Computed values

Compound	Symmetry	System	Method	Remark	Result	lab value
LaMnRuSi$_{2}$ (100) surface	I$\bar{4}$m2	8.1 Å film	GGA-PBEsol	-	work function 3.9 eV	-
Ta$_{2}$PdS$_{6}$	C2/m	2D form, 1 layer	rev-vdW-DF2	-	cleavage energy 0.4 J/m²	-
rutile tungsten(IV) oxide (001) surface	-	6.8 Å film	GGA-PBE	-	work function 4.0 eV	WO2 (P21/c): work function 4.95 eV
ordered Rb$_{0.75}$Na$_{0.25}$F	Pm$\bar{3}$m	-	GGA-PBEsol	-	volume 20 Å³ per atom	-
Y$_{3}$NbO$_{7}$	Cmcm	-	r²SCAN	-	energy of formation -3.7 eV per atom	-
NbNi$_{3}$ (100) surface	Pmmn	4.2 Å film	r2SCAN+rVV10	-	density of states within about 0.2 eV of the Fermi level 0.801 states/eV per atom	-
InAl$_{2}$GaO$_{6}$	R3	-	MACE-MPA-0+D3(BJ) (machine-learned potential)	-	bulk modulus 201 GPa	-
Hf$_{2}$ZrNb$_{2}$S$_{10}$	P1	Hf$_\text{Nb}$ (q = 0) center (site 1 of 2), 30-atom cell, from the pure elements	r²SCAN	doubtful: it includes the strain energy of another functional's geometry	defect formation energy -1.7 eV	-
Pt$_{2}$Si$_{3}$ (0001) surface	P6$_{3}$/mmc	18.2 Å film	r²SCAN	-	surface energy 1.3 J/m²	-
ordered Cd$_{0.8}$Hg$_{0.2}$Te (100) surface	Imm2	4.7 Å film	MACE-MPA-0+D3(BJ) (machine-learned potential)	-	surface energy 0.3 J/m²	-
cubic SrSnO3	Pm-3m	-	RPBE+D3	-	volume 14 Å³ per atom	SrSnO3 (Pnma): volume 13.07 Å³/atom (diffraction)
TaNbAs$_{2}$O$_{10}$	P4mm	-	GGA-PBE	doubtful	lattice constant c 4.061 Å	-